crystal, symmetry, system, theory, remark, volume [Å3/atom], experiment
CoNiSi₄, R3̄m, -, GGA-PBE, -, 13.0, -
Au₄Zn, R3̄m, biaxially strained by -1.2% in the (0001) plane, GGA-PBE, -, 17.2, -
YGaAl₂N₄, P4̄2m, +0.5% strain applied along the [001] axis, GGA-PBEsol, -, 12.4, -
rock-salt AlSb, -, -, GGA-PBE, -, 23.9, AlSb (F-43m): volume 28.86 Å³/atom (diffraction)
antiperovskite Ca₃SnO, Pm3̄m, -, SevenNet-0 (machine-learned potential), -, 22.7, volume 22.59 Å³/atom (diffraction)
Ga2AlP2As, P3m1, -, PET-OMat-S (machine-learned potential), -, 21.8, -
WMo3Te8, Pmm2, -2% biaxial strain in the (010) plane, rev-vdW-DF2, -, 24.9, -
AlTaO₄, C2/m, -, SevenNet-0 (machine-learned potential), -, 12.1, volume 11.73 Å³/atom (diffraction)
KScPb₂O₆, Amm2, under 12 GPa, PW91, -, 14.4, -
Nd₂NiO₄, I4/mmm, -, rigid-ion Morse (force field), not the ground state, 13.5, volume 12.96 Å³/atom (diffraction)
wurtzite BP, P63mc, +1.5% uniaxial strain along [11-20], GGA-PBE, -, 11.9, unstrained BP (F-43m): volume 11.77 Å³/atom (diffraction)
ordered Cd₀.₃₇₅Zn₀.₆₂₅S, P3m1, +2% strain applied along the [11̄00] axis, r²SCAN, -, 21.8, -
1T-PdTe₂, -, under 1.5 GPa, PET-MAD-S 1.6 (machine-learned potential), -, 24.5, "PdTe2 (P-3m1) at ambient pressure: volume 23.90 Å³/atom (113 K, diffraction)"
ordered Si₀.₇₅Ge₀.₂₅O₂, C2, -, rigid-ion Morse (force field), -, 14.5, -
Ir₆AgNi, P6̄m2, -, GGA-PBEsol, -, 14.0, -
Ta₂NiS₅, Cmcm, biaxially strained by +1% in the (010) plane, PET-OMAD-S+D3(BJ) (machine-learned potential), -, 17.9, -
ordered Ta₀.₅Nb₀.₅C, P6̄m2, biaxially strained by +1.2% in the (112̄0) plane, GGA-PBE, -, 11.8, -
YLuAl₂O₆, P3̄m1, under 5 GPa, GGA-PBEsol, -, 11.1, -
GeSi5C6, P3m1, -, GGA-PBEsol, -, 10.7, -
wurtzite MgO, P63mc, at 4.5 GPa, GGA-PBEsol, -, 10.7, "MgO (Fm-3m) at ambient pressure: volume 9.34 Å³/atom (296 K, diffraction)"
TiO₂, P6₂22, -, GGA-PBE, -, 20.2, TiO2 (P42/mnm): volume 10.41 Å³/atom (diffraction)
Cs2BaPbCl6, P4/mmm, at 4 GPa, MACE-MPA-0 (machine-learned potential), -, 35.6, -
ZrSi₃O₈, R3m, -, PET-OMAD-S+D3(BJ) (machine-learned potential), -, 19.8, -
coesite (SiO2), C2/c, -, PET-OMat-S (machine-learned potential), -, 11.9, volume 11.39 Å³/atom (diffraction)
ordered Sn₀.₃₇₅Ge₀.₆₂₅, Pm, -, r²SCAN, -, 27.3, -
MgZnPI, P3m1, biaxially strained by -0.8% in the (0001) plane, PET-OMat-S (machine-learned potential), -, 29.0, -
SnSi₂CGe₂, P3m1, under 2 GPa, GGA-PBEsol, -, 16.8, -
CaMn₂Sb₂, P3̄m1, biaxially strained by -1.6% in the (0001) plane, PET-OMat-S (machine-learned potential), -, 26.0, -
HfPtSe₃Te, P3m1, biaxially strained by +1% in the (0001) plane, optB88-vdW, -, 26.1, -
Mn2Sb2O5, P-3m1, -, rev-vdW-DF2, -, 13.7, -
PbZnSSe, P3m1, -, DFT-LDA, -, 23.0, -
hexagonal La2O3, P-3m1, -1% uniaxial strain along [0001], PBE+D3(BJ), -, 16.3, unstrained La2O3 (Ia-3): volume 18.62 Å³/atom (diffraction)